| crystal | space group | case | method | remark | result | measured |
|---|---|---|---|---|---|---|
| MgCoO2 | Pmmm | - | PET-OMat-S (machine-learned potential) | - | bulk modulus B0 154 GPa | - |
| LuRu3B2 | P6/mmm | (0001)-plane biaxial strain: +1.5% | LDA | - | electronic DOS in a window of about ±0.2 eV centered on the Fermi energy 0.637 states/eV per atom | - |
| Ir5Co3Al8 | Amm2 | (100)-plane biaxial strain: +2% | SevenNet-0 (machine-learned potential) | - | mean atomic volume 13 Å3/atom | - |
| Sn2Ge3Si3 | Cm | -0.8% strain applied along the [001] axis | MACE-MPA-0 (machine-learned potential) | - | mean atomic volume 25 Å3/atom | - |
| Cd2SSe | - | sheet | PBE0@PBE | - | calculated min. direct gap 3.355 eV | - |
| Si2GeSn | P-4m2 | (001)-plane biaxial strain: -1.5% | MACE-MPA-0 (machine-learned potential) | - | mean atomic volume 24 Å3/atom | - |
| Cd3F2Br4 | I4/mmm | (001)-plane biaxial strain: +1.6% | SevenNet-0 (machine-learned potential) | - | total energy per atom referenced to zero strain 2.604 meV/atom; mean in-plane stress σ∥ (positive = tensile) 0.791 GPa | - |
| BaSrTi2O6 | Fm-3m | at 20 GPa | LDA | - | electron effective mass m* 0.50 m₀ | - |
| Co3Cu | Pmmm | - | EAM (force field) | - | softest optical mode frequency at q = 0 (negative if unstable) 124.2 cm-1 | - |
| SnSi4Ge5 | R3m | (0001)-plane biaxial strain: -2% | PBE | - | mean atomic volume 23 Å3/atom | - |
| lithium oxide | Fm-3m | - | WC | - | softest optical mode frequency at q = 0 (negative if unstable) 444.7 cm-1 | - |
| molybdenum dioxide | - | two-dimensional crystal, biaxial in-plane strain ε = +2% | RPBE | - | E_vac − E_CBM 5.9 eV | - |
| NiAs-type nickel(II) telluride | - | - | PBEsol | - | density ρ 8.739 g/cm³; mean distance to the closest neighbouring atom 2.612 angstrom; unit-cell parameter a 3.972 angstrom; cell parameter along the c axis 5.182 angstrom; mean bond length between the Te site and its 6 nearest neighbours 2.634 angstrom | density 8.47 g/cm³ (imgreite, calculated from X-ray cell), a = 3.95 Å (NiAs type, composition may deviate from nominal) |
| InAlSb2 | R-3m | - | WC | - | electronic DOS in a window of about ±0.2 eV centered on the Fermi energy 0.608 states/eV per atom; average electron speed at the Fermi level 7.560 10⁵ m/s | - |
| Na2KTe3 | P-62m | - | r²SCAN+D3(BJ) | - | electronic DOS in a window of about ±0.4 eV centered on the Fermi energy 0.398 states/eV per atom | - |
| ZnSnO2 | P4mm | - | LDA (VWN) | doubtful | directionally averaged hole effective mass (harmonic mean) 1.610 m₀ | - |
| In2AlSb3 | P3m1 | - | PET-OMAD-S (machine-learned potential) | - | mean atomic volume 33 Å3/atom | - |
| K2TaNbO6 | Pm | under biaxial strain of -2.25% in the (001) plane, other dimensions fixed | HSE06@PBE | - | calculated energy gap 3.7 eV | unstrained KTa0.5Nb0.5O3 (alloy): band gap 3.6 eV |
| Y6InAlN8 | C2/m | - | PBEsol | doubtful | mean electronic dielectric constant ε∞ 9.912 | - |
| Pd3Cu | Cmmm | - | PET-OMat-S (machine-learned potential) | - | bulk modulus B0 161 GPa | - |
| gallium-I | - | - | MS2 | - | electronic DOS in a window of about ±0.2 eV centered on the Fermi energy 0.205 states/eV per atom | - |
| 1T-tin diselenide | P-3m1 | (0001)-plane biaxial strain: +3% | PBE+D3(BJ) | doubtful: the gap is so narrow that the bands may be crossed or inverted | calculated min. direct gap 0.113 eV | unstrained SnSe2 (CdI2 type, P-3m1): smallest direct gap 1.62 eV (single crystal, 300 K, forbidden direct transitions, optical absorption edge) |
| manganese telluride | P6_3/mmc | +3.38% shear, axes [0001] and [11-20] | PBEsol | - | average electron speed at the Fermi level 3.392 10⁵ m/s; maximum atom-resolved spin moment 3.743 Bohr magnetons; total energy per atom referenced to zero strain 2.551 meV/atom; τ 1.114 GPa | unstrained MnTe (NiAs type, P63/mmc): ordered moment 5 μB (for Mn) |
| LaSb5O12 | R-3m | +0.5% biaxial strain in the (0001) plane | PBEsol | - | mean atomic volume 14 Å3/atom | unstrained LaSb5O12 (R-3m): volume 13.96 Å³/atom (293 K, diffraction) |